1. Al$_2$GaB$_6$ in R-3m, No. 166: HSE06 volume 8.8 Å³/atom
2. YCo2Ni2Sn in Cmmm: HSE06 density of states within about 0.4 eV of the Fermi level 0.428 states/eV per atom, spin polarisation near the Fermi level -13.52 %, highest zone-centre vibration of the computed cell 288.8 cm⁻¹, largest spin moment on one atom 2.020 μB, energy of mixing from YNi4Sn and YCo4Sn in the Cmmm structure -0.846 meV/atom
3. Sr$_3$PbSe$_4$ in Pmmm, No. 47: PET-OMat-S (machine-learned potential) shear modulus (Hill average) 25.52 GPa, Young's modulus (Hill average) 62.85 GPa, Poisson's ratio (Hill average) 0.231, longitudinal speed of sound in a polycrystal 3.728 km/s, transverse speed of sound in a polycrystal 2.204 km/s, elastic Debye temperature 231.3 K
4. zinc-blende ZnSe: r2SCAN+D3(BJ) volume 22.4 Å³/atom; vs expt.: volume 22.76 Å³/atom (diffraction)
5. Sc$_2$RhZn$_3$ in R-3m, No. 166: r2SCAN volume 16.2 Å³/atom
6. Ni$_5$ZnAl$_2$ in Cmmm, No. 65: PBEsol density of states within about 0.2 eV of the Fermi level 0.307 states/eV per atom, shear modulus (Hill average) 94.34 GPa, Young's modulus (Hill average) 242.5 GPa, Poisson's ratio (Hill average) 0.285, longitudinal speed of sound in a polycrystal 6.408 km/s, transverse speed of sound in a polycrystal 3.514 km/s
7. Cs$_3$NaAu$_2$AsP in Pm, No. 6: PET-MAD-S 1.6 (machine-learned potential) volume 37.1 Å³/atom
8. Na$_2$CdSiSe$_4$ in I-42m, No. 121: MACE-MPA-0 (machine-learned potential) elastic constant C44 1.10 GPa, Poisson's ratio (Hill average) 0.403, longitudinal speed of sound in a polycrystal 2.817 km/s, transverse speed of sound in a polycrystal 1.134 km/s, elastic Debye temperature 130.8 K
9. mercury(II) telluride in P3$_2$21, No. 154, (11-20) plane strained biaxially by +1%: optB88-vdW volume 32.6 Å³/atom; vs expt.: unstrained HgTe (F-43m): volume 33.70 Å³/atom (diffraction)
10. Ti4InSiC2 in P-6m2: mBEEF density of states within about 0.2 eV of the Fermi level 0.393 states/eV per atom
11. Cu$_2$IrZn in P4/mmm, No. 123: PBEsol+SOC density of states within about 0.2 eV of the Fermi level 0.487 states/eV per atom
12. antifluorite rubidium(I) oxide: PET-OMAD-S (machine-learned potential) volume 25.1 Å³/atom; vs expt.: volume 25.52 Å³/atom (diffraction)